First-principles data

At the r2SCAN level, Sn₂Si₃C₄Ge in Cm, #8 shows a volume of 15 Å³/atom. At the PBEsol level, wurtzite cadmium selenide shows a volume of 28 Å³/atom. Measurements on CdSe (P63mc) find a volume of 28.05 Å³/atom (diffraction). According to PBE, Ba₂ZrTiO₆ in Pmm2, #25 (at 12 gigapascals) has a volume of 13 Å³/atom. According to PET-OMat-S (machine-learned potential), YAg3B in Pm-3m has a volume of 18 Å³/atom. According to PBEsol, Mg7La in P4/mmm (+1% biaxial strain in the (001) plane) has a volume of 25 Å³/atom. According to PET-MAD-S 1.6 (machine-learned potential), Na₂LiSc₃S₆ in P2/m, #10 has a volume of 18 Å³/atom. According to PBE, HfNbIr₂O₈ in C2/m, #12 (+2% strain applied along the [001] axis) has a volume of 12 Å³/atom. According to LDA, NiCo5Pd2 in P3m1 (+1.5% biaxial strain in the (0001) plane) has a volume of 11 Å³/atom. According to PET-OMAD-S (machine-learned potential), beta-Nb2N in P-31m (+2.4% biaxial strain in the (0001) plane) has a volume of 14 Å³/atom. At the PBEsol level, WC-type NbN in P-6m2 (+0.75% biaxial strain in the (0001) plane) shows a volume of 11 Å³/atom. In experiments on unstrained NbN (P-6m2), the volume is 10.44 Å³/atom (diffraction). At the optB88-vdW level, SnHgSeTe in R3m, #160 shows a volume of 29 Å³/atom. At the PBE level, AgCuZn₂ in P4/mmm, #123 (+1.5% strain applied along the [110] axis) shows a volume of 15 Å³/atom. At the PBEsol level, cubic perovskite BiAlO3 in Pm-3m (at 6 GPa) shows a volume of 10 Å³/atom. According to PET-OMat-S (machine-learned potential), Au₆CSi₂ in P6̄2m, #189 has a volume of 17 Å³/atom. According to r2SCAN, Ag₂CrO₄ (silver chromate) in Cmcm, #63 has a volume of 14 Å³/atom. Experiment gives Ag2CrO4 (Pnma) a volume of 13.99 Å³/atom (diffraction). According to PBE, InGaAlP₃ in Cm, #8 has a volume of 23 Å³/atom. At the PBEsol level, TaW₃Si₃Ge in Pmm2, #25 (-0.8% (100) biaxial strain) shows a volume of 15 Å³/atom. At the PET-OMAD-S (machine-learned potential) level, TiSi in Cmmm (-1% uniaxial strain along [001]) shows a volume of 14 Å³/atom. According to PET-MAD-S 1.6 (machine-learned potential), ZrVCN in P4/mmm, #123 has a volume of 11 Å³/atom. At the PBE level, MgGeN₂ (magnesium germanium nitride) in P3m1, #156 shows a volume of 12 Å³/atom. According to r2SCAN, Ba2ScNbO6 in P4/mmm has a volume of 14 Å³/atom. At the PBEsol level, GaB₁₂C₂ in R3̄m, #166 (+2.4% strain applied along the [0001] axis) shows a volume of 8 Å³/atom. According to r2SCAN, Mg₃HgSe₂Te₂ in Pmmm, #47 has a volume of 24 Å³/atom. At the MACE-MPA-0 (machine-learned potential) level, Fe₃Co₂Cu₇ in P4̄m2, #115 (at 4 gigapascals) shows a volume of 12 Å³/atom.